formula, symmetry, case, method, remark, result, measured
cinnabar-type HgSe, P3221, -, hybrid DFT (HSE06), -, calculated widest gap near the Fermi level 1.478 eV; calculated gap between filled and empty levels 1.478 eV, HgSe (F-43m): band gap 0.0 eV (zero-gap material)
SrPt2Cd4, P42/mnm, -, DFT (r2SCAN), -, lattice constant a 8.266 Å; lattice constant c 4.484 Å, "a = 8.235, c = 4.482 Å (293 K, diffraction)"
Sr2AlGeP, P21/m, "(010) surface, 12.7 Å film", HISS, -, calculated smallest direct gap 0.928 eV, -
orthorhombic PtS2, Pbca, "two-dimensional (2D) nanosheet, 2-layer", sX-LDA, -, calculated smallest direct gap 2.501 eV, -
B1 AlP, -, -, vdW-DF3-opt2, -, volume 16 Å³ per atom, -
monoclinic Cu2Ag5, C2/m, -, EAM (force field), -, shear modulus (Hill average) 31.78 GPa; Young's modulus (Hill average) 87.34 GPa; Poisson's ratio (Hill average) 0.374; longitudinal speed of sound in a polycrystal 3.954 km/s; transverse speed of sound in a polycrystal 1.772 km/s; elastic Debye temperature 238.1 K, -
orthorhombic Sn2ZnNiPt2La3, Amm2, "(010) slab, thickness t = 12.9 Å", DFT (r2SCAN), "doubtful: the average over energy may be far from the value at the Fermi level itself, and can even change the other way", density of states within about 0.2 eV of the Fermi level 0.627 states/eV per atom, -
tetragonal Hf3Ge2, P4/mbm, "magnesium atom occupying a hafnium lattice site (Mg(Hf)) (4-fold site), 1 of 18 replaced", hybrid DFT (HSE06), -, density of states within about 0.4 eV of the Fermi level 0.382 states/eV per atom, -